Calculated properties

| crystal | symmetry | method | result | expt. |
|---|---|---|---|---|
| AlTaP2N6 | C2/c | r²SCAN | density 5.61 g/cm³; energy above competing phases -35 meV/atom; cohesive energy 5.63 eV/atom | - |
| K2LiBO3 | C2 | GGA-PBE | volume 14.1 Å³ per atom | volume = 13.66 Å³/atom (diffraction) |
| Pb3La2Br12 | P-3 | GGA-PBE | volume 31.8 Å³ per atom | - |
| KBiTe2 | R-3m | r2SCAN+rVV10 | energy of formation -0.73 eV per atom | - |
| (PBr4)(IBr2) | P-421m | r2SCAN+D4 | net moment 0.00 μB per atom | - |
| SbSBr (antimony sulfobromide) | P3m1 | r2SCAN+D4 | calculated band gap 1.51 eV | SbSBr (Pnma): band gap = 2.2 eV |
| GeSbTe | P3m1 | r2SCAN+D4 | net moment 0.00 μB per atom | - |
| YBiO2(TeO3) | Cm | r2SCANh | energy of formation -2.06 eV per atom | - |